[PET-OMat-S (machine-learned potential)] ordered W0.5Mo0.5 [Cmmm], (100)-plane biaxial strain: +2%: lowest ω_opt(Γ) (< 0 if imaginary) = 134.3 cm^-1
[SevenNet-0 (machine-learned potential)] ScLaPbO4 [I4mm], +3% strain along [001], no Poisson relaxation: total energy per atom referenced to zero strain = 3.627 meV per atom, tension-positive uniaxial stress = 2.341 GPa
[DFT (r2SCAN)] GaInLu2O6 [P-6m2] (remark: doubtful: it includes the strain energy of another functional's geometry): formation enthalpy = -2.86 eV/atom
[bond-order (force field)] ordered CdSe0.5Te0.5 [P3m1], (0001)-plane biaxial strain: +1.5%: lowest ω_opt(Γ) (< 0 if imaginary) = 56.50 cm^-1
[DFT (r2SCAN)] Sn2TiSi3O12 [P2], (100)-plane biaxial strain: +2%: electron band mass = 0.91 m₀
[PET-MAD-S 1.6 (machine-learned potential)] Sn3Zn2HgP6 [P-4m2], (110)-plane biaxial strain: +1%: total energy per atom referenced to zero strain = 1.242 meV per atom, half-trace of the in-plane stress tensor (compression negative) = 0.873 GPa
[PET-OMat-S (machine-learned potential)] MoP [P63/mmc], starting prototype: NiAs: energy relative to the WC-type phase = 89.02 meV per atom
[DFT (r2SCAN)] AgMo [Cmmm]: maximum distance from Mo to its first-shell neighbors = 3.113 angstrom
[DFT (r2SCAN)] AgLaSb2 [P4/nmm] (remark: doubtful: it includes the strain energy of another functional's geometry): formation enthalpy = -0.84 eV/atom
[GFN1-xTB (tight binding)] GeSi2N4 [Pm], (100)-plane biaxial strain: -1%: directional harmonic mean hole mass ⟨1/m_h*⟩⁻¹ = 2.015 m₀, total energy per atom referenced to zero strain = 2.209 meV per atom, half-trace of the in-plane stress tensor (compression negative) = -3.024 GPa
[DFT (PBEsol)] NaSnP [P63mc]: volume = 25.1 A^3/atom
[DFT (r2SCAN)] AlGaIn2Sb4 [R3m]: volume = 32.2 A^3/atom
[PET-OMAD-S (machine-learned potential)] GaAlAsBi [I212121]: Voigt–Reuss–Hill shear modulus = 27.13 GPa, isotropic Young's modulus in the Voigt–Reuss–Hill (VRH) scheme = 69.15 GPa, Poisson's ratio from the Hill-averaged bulk and shear moduli = 0.274, longitudinal acoustic velocity (polycrystalline average) = 3.853 km/s, S-wave velocity of the polycrystalline material = 2.148 km/s, θ_D from elastic constants = 237.8 K
[DFT (PBEsol)] Al8Cu3Co3Rh2 [Pmm2], strained +3.38% in shear between [100] and [010]: calculated band gap = 0.00 eV
[SevenNet-l3i5 (machine-learned potential)] CdO [P63mc]: Voigt–Reuss–Hill shear modulus = 20.00 GPa, isotropic Young's modulus in the Voigt–Reuss–Hill (VRH) scheme = 56.25 GPa, C11 = 129.6 GPa, C12 = 93.14 GPa, C13 = 79.26 GPa, C33 = 137.3 GPa
[SevenNet-0 (machine-learned potential)] L10 GaTi, biaxially strained by +2.4% in the (001) plane, cell otherwise fixed: lowest ω_opt(Γ) (< 0 if imaginary) = 147.2 cm^-1
[PET-OMat-S (machine-learned potential)] AlAgPtCo [F-43m], in the RuPtAgAl lattice (remark: without LO-TO splitting): maximum zone-center phonon frequency (no LO-TO splitting) = 210 cm^-1
[DFT (r2SCAN)] ordered Hf0.75Zr0.25O2 [P1], biaxially strained by +1.5% in the (001) plane, cell otherwise fixed: directional harmonic mean hole mass ⟨1/m_h*⟩⁻¹ = 1.834 m₀, total energy per atom referenced to zero strain = 8.238 meV per atom, half-trace of the in-plane stress tensor (compression negative) = 8.130 GPa
[DFT (r2SCAN)] Ca2FeMoBi4 [P-4m2], at 6 GPa: D(E) averaged from about 0.2 eV below to about 0.2 eV above E_F = 0.453 states/eV per atom, spin polarization ratio near the Fermi energy = -10.15 %, maximum spin magnetic moment on a single atom = 2.750 Bohr magnetons
[DFT (PBE)] monoclinic HfO2 [P21/c], (001)-plane biaxial strain: +1.5%: lattice constant a = 5.218 angstrom, length of lattice vector b = 5.268 angstrom, c lattice constant = 5.268 angstrom, crystallographic density D_x = 9.816 g/cm^3, average nearest-neighbor distance ⟨d_NN⟩ = 2.103 angstrom, shortest Hf–neighbor distance in the first coordination shell = 2.070 angstrom [measured: HfO2 (P21/c): a = 5.116, b = 5.172, c = 5.295 Å (on the paper's own axes); unstrained HfO2 (monoclinic, baddeleyite type, P21/c): density 10.108 g/cm³ (298 K, X-ray density)]
[DFT (PBEsol)] YGe2NbO8 [I-4], -1% uniaxial strain parallel to [100]: c lattice constant = 10.71 angstrom, crystallographic density D_x = 6.003 g/cm^3, average nearest-neighbor distance ⟨d_NN⟩ = 1.838 angstrom, shortest O–neighbor distance in the first coordination shell = 1.773 angstrom, maximum distance from O to its first-shell neighbors = 1.788 angstrom, average lateral strain = 0.345 %
[DFT (PBE)] InNaO2 [R-3m], P = 4.5 GPa: volume = 12.4 A^3/atom
[DFT (r2SCAN)] Al2RhRu3Ti2 [P4/mmm], (001)-plane biaxial strain: -1%: volume = 13.8 A^3/atom
[TPSS] Al3Ge2 [P4/mbm]: volume = 17.8 A^3/atom